| Formula | Symmetry | Case | Theory | Remark | Electron affinity [eV] | measured |
|---|---|---|---|---|---|---|
| wurtzite InN | #186 | (10-10)-oriented surface, 12.2 Å slab | r2SCAN+D3(BJ) | - | 4.9 | InN (P63mc): electron affinity 5.8 eV (approximate value) |
| ordered Hf₀.₅Zr₀.₅O₂ | #59 | (100)-oriented surface, 3.6 Å slab | PBE | - | 2.5 | - |
| InSb | - | (110) film, about 9 Å thick, with As for the outermost Sb | PBE | - | 4.2 | - |
| HfNI | R-3m | sheet, 3 layers | PBE | - | 3.9 | - |
| phase V Na₂SO₄ | - | (001)-oriented surface, 9.4 Å slab | PBE | - | 2.3 | - |
| Bi2InSbTe6 | - | sheet | PBE | doubtful | 4.6 | - |
| PtS₂ | - | point defect S_Pt⁰ in a sheet, 36-site supercell | LAK | - | 4.7 | - |
| Sb₂Se₃ | #62 | ultrathin sheet, 2-layer stack | PBE+D3(BJ) | - | 4.2 | Sb2Se3 (Pnma): electron affinity 4.15 eV |
| MoSeTe | #12 | ultrathin sheet, 2-layer stack | HSE06@PBE | - | 3.6 | - |
| CdTiCl₆ | - | point defect Hf_Ti in a sheet, 1 in every 4 substituted | HSE06 | - | 5.3 | - |
| BiPO4 | Cmcm | (001) surface, 3.6 Å film | HSE06@PBE | - | 3.6 | - |
| BiSb₃Se₃Te₃ | #6 | ultrathin sheet, 2-layer stack | HSE06@PBE | doubtful | 4.1 | - |
| In₃As₂Sb | #156 | (11-20)-oriented surface, 4.4 Å slab | PBE | - | 3.4 | - |
| Ga2PSb | - | (11-20) film, about 8 Å thick ({110} on the underlying cubic axes), with As for the outermost Sb | PBE | - | 4.0 | - |
| Bi₂Te₃ | #166 | ultrathin sheet, 1L nanosheet | r2SCAN+D3(BJ) | - | 4.2 | Bi2Te3 (R-3m): electron affinity 5.2 eV |
| MoSSe | - | point defect N_S in a sheet, at an equibiaxial in-plane strain of +1%, 1 of every 12 replaced | HSE06 | doubtful | 4.7 | - |
| CuGaSSe | #9 | (010)-oriented surface, 11.5 Å slab | HSE06 | - | 3.7 | - |
| Al₃BiAsSb | #156 | (11-20)-oriented surface, 6.4 Å slab | r2SCAN | - | 4.8 | - |
| β-Si₃N₄ | - | (0001)-oriented surface, 4.4 Å slab | LDA | - | 4.9 | Si3N4 (amorphous): electron affinity 2.1 eV |
| Ba₂YTaO₆ | #225 | (110)-oriented surface, 8.9 Å slab | PBE | - | 3.1 | - |
| LuInO₃ | #12 | (100)-oriented surface, 5.8 Å slab | PBE | - | 3.8 | - |
| ordered Sc₀.₅In₀.₅N | #166 | (11-20)-oriented surface, 14.8 Å slab | PBE | - | 3.7 | - |
| AlBN₂ | #8 | (010)-oriented surface, 6.7 Å slab | HSE06@PBE | - | 2.4 | - |
| ordered W₀.₅Mo₀.₅Te₀.₅Se₁.₅ | - | ultrathin sheet | vdW-DF-cx | - | 3.7 | - |
| β-Ga2O3 | C2/m | (100) surface, 11.9 Å film | HSE06@PBE | - | 4.4 | electron affinity 4 eV (single crystal, (100) face, photoemission spectroscopy) |
| GeSb₂SeTe₃ | #160 | ultrathin sheet, 2-layer stack | HSE06 | doubtful | 5.2 | - |
| ordered In₀.₂Ga₀.₄Al₀.₄Sb | #160 | (11-20)-oriented surface, 6.7 Å slab | PBE | - | 4.6 | - |
| LaSO | #64 | (110)-oriented surface, 10.9 Å slab | PBE+D3(BJ) | - | 1.9 | - |
| InGaAlAs₃ | #156 | (11-20)-oriented surface, 8.3 Å slab | HSE06@PBE | - | 3.7 | - |
| Bi2S3 | R-3m | sheet, 1 layer | r2SCAN+D3(BJ) | - | 5.2 | - |
| BaTe | - | (110) thin film, thickness ~10 Å, Pb replacing the outermost Ba atoms | r2SCAN+rVV10 | - | 4.5 | - |
| ordered Na₀.₅Li₀.₅C | #44 | (100)-oriented surface, 6.1 Å slab | PBEsol | - | 1.7 | - |